Simulation summary

| Compound | Symmetry | Functional | a-axis lattice constant [Å] | Lattice constant c [Å] | Mass density [g cm⁻³] | Average nearest-neighbour interatomic distance [Å] | Mean separation ⟨d⟩ between bismuth and its 11 closest neighbors [Å] | experiment |
|---|---|---|---|---|---|---|---|---|
| hexagonal BiNa3 | No. 194 | PBEsol | 5.407 | 9.622 | 3.789 | 3.161 | 3.349 | a = 5.448 Å (X-ray diffraction), density 3.7 g/cm³ (hexagonal, calculated density) |